r²SCAN predicts that Y3ZrCu4 (space group P4/mmm) has a shortest Zr–Cu distance of 2.79 Å and a shortest Y–Cu distance of 2.96 Å.
r²SCAN predicts that Co2Nb2Mg (space group P4/mbm, No. 127) has an unscreened plasma energy of the conduction electrons of 2.22 eV, a minimum unscreened ħω_p over polarizations of 2.08 eV, an energy of the lowest-lying plasmon of 16.39 eV, an opaque-surface solar absorptance α_sol of 42 %, a T_vis of a 10 nm film of 15 % and a spectral width of the hyperbolic regime of 0.00 eV.
r²SCAN predicts that CuPt3Ba2Ge4 (space group P-4m2, No. 115) has an absorption cross section per unit volume of a small sphere in water from 400 to 700 nm of 27 μm²/μm³ and an absorption cross section per unit volume of a small sphere in water from 700 to 1350 nm of 6.2 μm²/μm³.
r²SCAN predicts that La4O4Se3 (space group Amm2) has a calculated Eg (direct) of 1.86 eV. In the lab, it shows a band gap of 1.9 eV (powder, diffuse reflectance).